First-principles data

r²SCAN+rVV10 predicts that VSbO5 in P2/c, No. 13 has an atomic volume of 11 Å³/atom.
r²SCAN+U gives 2H-barium nickel trioxide a crystal density of 6.13 g/cc and a decomposition energy (negative if stable) of -69 meV per atom.
r²SCAN+rVV10 predicts that the NiPtAl2 (111) surface in Fm-3m, No. 225 (NSP calculation) has a work function φ of 4.5 eV.
PBEsol ΔSCF, scaled to measurement gives paralstonite barium calcium carbonate a predicted lowest Ce³⁺ 4f → 5d excitation energy of 3.54 eV.